First-principles data

[DFT-PBEsol] rock-salt ScN (Fm-3m): density of states within about 0.4 eV of the Fermi energy = 0.041 states/eV per atom
[revTPSS] antifluorite potassium telluride, at p = 3 GPa: volume = 39.7 Å^3/atom; vs experiment: K2Te (Fm-3m) at ambient pressure: volume 45.15 Å³/atom (diffraction)
[revPBE] CdZn2S3 (No. 119): electron effective mass m* = 0.17 m_e
[PET-OMat-S (machine-learned potential)] Al3P2N (Cmc21): ΔEf = -0.80 eV atom⁻¹
[TASK] HfSiC2 (P3m1), +0.8% biaxial strain in the (0001) plane: mh* (harmonic average over directions) = 1.584 m_e
[DFT-r2SCAN] Hf2Au (I4/mmm): volume = 20.3 Å^3/atom; vs experiment: volume 20.19 Å³/atom (diffraction)
[PBEsol+D3(BJ)] AuAg2Cd (No. 164): ΔEf = -0.05 eV atom⁻¹
[DFT-r2SCAN] NbRuRhGa (No. 99): density of states within about 0.2 eV of the Fermi energy = 0.636 states/eV per atom, average vF = 4.031 10⁵ m/s, isotropically averaged Drude plasma energy = 4.729 eV, ħω_p,ab = 4.940 eV, Drude plasma energy ħω_p along the c axis = 4.273 eV, (ρλ)_avg over directions = 11.05 10⁻¹⁶ Ω m²
[r²SCAN+SOC] C15 Laves phase BaRh2: volume = 20.2 Å^3/atom
[MACE-MPA-0 (machine-learned potential)] Sc2GaN3 (No. 139), uniaxial strain ∥ [001]: -3%: volume = 11.0 Å^3/atom
[DFT-r2SCAN] AlB2-type YB2 (P6/mmm), at 12 GPa: electron-phonon resistivity at 300 K = 12.5 μΩ·cm; vs experiment: YB2 (P6/mmm) at ambient pressure: resistivity 39 μΩ cm (298 K)
[DFT-PBEsol] AlNbCN (No. 156): density of states within about 0.2 eV of the Fermi energy = 0.631 states/eV per atom, average vF = 2.316 10⁵ m/s, isotropically averaged Drude plasma energy = 3.147 eV, ħω_p,ab = 3.351 eV, Drude plasma energy ħω_p along the c axis = 2.693 eV, (ρλ)_avg over directions = 12.93 10⁻¹⁶ Ω m²
[DFT-PBEsol] SnPb3Se4 (No. 221): B0 = 55 GPa
[DFT-PBEsol] C54 titanium disilicide (No. 70), uniaxial strain ∥ [010]: +0.75%: maximum first-shell bond length around silicon = 2.772 angstrom, average transverse strain = -0.049 %
[PW91] HfTaCN (No. 156): density of states within about 0.2 eV of the Fermi energy = 0.202 states/eV per atom, average vF = 4.829 10⁵ m/s
[AM05] wurtzite gallium(III) nitride, uniaxial strain ∥ [0001]: -3%: volume = 11.3 Å^3/atom; vs experiment: unstrained GaN (P63mc): volume 11.52 Å³/atom (diffraction)